Formula; Space group; expt.; Theory; Average volume per atom [Å3/atom]
Tl2In2IClBr2; P4mm; -; DFT-LDA; 29.5
trigonal ordered ZnSe0.5Te0.5; P3m1, trigonal; -; DFT (PBE); 26.5
2H-NbSe2; -; volume 21.44 Å³/atom (diffraction); DFT-LDA; 20.0
monoclinic Mo2CoS4; C2/m, monoclinic; volume 15.82 Å³/atom (diffraction); DFT (PBE); 15.2
orthorhombic RhCo; Amm2, orthorhombic; -; DFT (PBEsol); 12.1
hexagonal BaNa9; P-6m2, hexagonal; -; DFT (PBE); 40.0
KNa2AuO2; Pnnm; volume 18.71 Å³/atom (diffraction); DFT (PBE); 18.9
orthorhombic MgCdHgTe3; Imm2, orthorhombic; -; DFT (PBEsol); 34.1